| crystal | space group | system | functional | remark | result | experiment |
|---|---|---|---|---|---|---|
| trigonal GaAlNAs | P3m1 | - | PET-OMat-S (machine-learned potential) | - | formation energy -0.26 eV atom⁻¹ | - |
| AlB3N3P | Pmm2 | - | PBE+D3(BJ) | - | atomic volume 11.5 A^3/atom | - |
| monoclinic ZrSiO4 | C2/m | - | GGA-PBEsol | - | atomic volume 12.1 A^3/atom | ZrSiO4 (I41/amd): volume = 10.97 Å³/atom (diffraction) |
| monoclinic Fe7Co4Ni3 | Pm | - | EAM (force field) | - | softest optical mode frequency at q = 0 (negative if unstable) 107.6 1/cm | - |
| hexagonal SnSSe | P-6m2 | at the lattice parameters of MoSSe | PBE+D3(BJ) | - | density of electronic states g(E) within roughly 0.2 eV on either side of the Fermi level 0.439 states/eV per atom | - |
| hexagonal ordered W0.5Mo0.5O2 | P-6m2 | - | PBE+D3(BJ) | - | single-crystal elastic constant C33 59.00 GPa; single-crystal elastic constant C44 10.69 GPa; orientationally averaged effective hole mass (harmonic average) 0.494 m₀ | - |
| cubic Sn3N4 | I-43d | - | GLLB-SC | - | orientationally averaged effective hole mass (harmonic average) 0.952 m₀ | - |
| fluorite-type SrCl2 | Fm-3m | - | GGA-PBE | without LO-TO splitting | highest-frequency Γ mode without LO–TO splitting 171 1/cm | - |
| trigonal TiSiC2 | P3m1 | at the lattice parameters of HfSiC2 | r²SCAN | - | average distance from each atom to its closest neighbor 2.012 Å; average Ti-site bond length (4 nearest neighbors) 2.084 Å | - |
| orthorhombic Li2GeO3 | Cmc2_1 | - | SevenNet-l3i5 (machine-learned potential) | - | formation energy -1.98 eV atom⁻¹ | - |
| AuAg2Sn | Pmm2 | - | GGA-PBEsol | - | lattice parameter along the a axis 3.014 Å; b lattice parameter 9.360 Å; length of lattice vector c 5.336 Å; density 11.73 g cm⁻³; average distance from each atom to its closest neighbor 2.872 Å; min. Au–1NN distance 2.833 Å | - |
| orthorhombic NaV2O4 | Pmmn | - | r²SCAN | - | net magnetization 0.43 μ_B/atom | - |
| monoclinic ordered Ge0.625Si0.375 | Cm | +4.5% uniaxial deformation along [100] | GGA-PBEsol | doubtful: the gap is so narrow that the bands may be crossed or inverted | calculated lowest direct bandgap 0.457 eV | - |
| orthorhombic ordered Ba0.5Sr0.5Zr0.5Ti0.5O3 | Pmmm | - | r²SCAN | - | atomic volume 13.4 A^3/atom | - |
| wurtzite InN | - | - | GFN1-xTB (tight binding) | - | single-crystal elastic constant C44 22.82 GPa; isotropic Poisson ratio (VRH) 0.335; hardness (Vickers, empirical estimate) 4.307 GPa; longitudinal wave speed c_L in a polycrystal 4.325 km/s; transverse acoustic velocity v_T in polycrystalline form 2.155 km/s; Debye temperature from elastic constants 277.8 K | Knoop hardness = 11.18 GPa (wurtzite), Debye temperature = 660 K (298 K); InN (P63mc): C44 = 55 GPa (film, grazing-incidence inelastic x-ray scattering) |
| Fe3Co3Pd2Ni4 | Cm | - | PW91 | - | density of electronic states g(E) within roughly 0.4 eV on either side of the Fermi level 1.034 states/eV per atom; spin polarisation in the vicinity of the Fermi level -65.64 %; maximum atom-resolved spin moment 2.707 μB | - |
| Ti3Al3C5 | P63/mmc | - | SCAN | - | density of electronic states g(E) within roughly 0.4 eV on either side of the Fermi level 0.121 states/eV per atom | - |
| rock-salt AgCl | Fm-3m | - | GW (G0W0 from LDA) | - | calculated E_gap 2.38 eV | band gap = 3.2 eV (indirect) |
| hexagonal Pd6Ge2Si | P-6 | -3.6% (0001) biaxial strain | RPBE | - | density of electronic states g(E) within roughly 0.2 eV on either side of the Fermi level 0.233 states/eV per atom | - |
| α-W | - | - | r²SCAN | - | atomic volume 16.0 A^3/atom | volume = 15.85 Å³/atom (diffraction) |
| Al3Ta3N8 | Pm | - | rev-vdW-DF2 | doubtful: it includes the strain energy of another functional's geometry | formation energy -1.30 eV atom⁻¹ | - |
| InGaPAs | Pm | - | GGA-PBE | - | atomic volume 25.0 A^3/atom | - |
| trigonal GeSc4Te7 | P-3m1 | - | rev-vdW-DF2 | - | density 5.421 g cm⁻³; average distance from each atom to its closest neighbor 2.888 Å; lattice parameter along the a axis 4.129 Å; average Sc-site bond length (6 nearest neighbors) 2.943 Å | - |
| tetragonal ordered Na0.8Li0.2Br | I4/mmm | +1% uniaxial deformation along [001] | r²SCAN | - | atomic volume 25.4 A^3/atom | - |
| tetragonal W6RhPt | P4/mmm | -2% (001) biaxial strain | r²SCAN | - | lattice strain perpendicular to the (001) planes 2.905 % | - |
| monoclinic ordered Mg0.5Zn0.5WO4 | P2 | +1% (001) biaxial strain | GGA-PBE | - | orientationally averaged effective hole mass (harmonic average) 2.454 m₀; strain-induced change in total energy 1.290 meV atom⁻¹; direction-averaged in-plane stress σ_ip (positive for tension) 2.031 GPa | - |
| defect chalcopyrite CdGa2Te4 | I-4 | - | GGA-PBE | doubtful | average high-frequency dielectric constant 9.925; polarization-averaged long-wavelength refractive index 3.150 | refractive index = 3 (spectroscopic ellipsometry) |
| tetragonal Ti2Ru3Al3 | P-4m2 | -0.8% (100) biaxial strain | GGA-PBE | - | atomic volume 14.6 A^3/atom | - |
| CaZn9Co2 | P6/mmm | - | PET-OMat-S (machine-learned potential) | doubtful: it relaxed to a cell whose proportions differ from the given one's by over 8% | single-crystal elastic constant C44 37.74 GPa; isotropic Poisson ratio (VRH) 0.302; longitudinal wave speed c_L in a polycrystal 3.599 km/s; transverse acoustic velocity v_T in polycrystalline form 1.917 km/s; Debye temperature from elastic constants 253.4 K | - |
| MgYAuSn | F-43m | - | PET-OMat-S (machine-learned potential) | - | formation energy -0.63 eV atom⁻¹ | - |
| rhombohedral ordered RuSi0.25Ge0.75 | R3 | at the lattice parameters of Co4SiGe3 | HSE | doubtful: the step to a band edge, which was taken from another method's bands, may not hold here | calculated lowest direct bandgap 0.659 eV | - |
| Cu3Au5 | I4/mmm | - | EAM (force field) | without LO-TO splitting | highest-frequency Γ mode without LO–TO splitting 196 1/cm | - |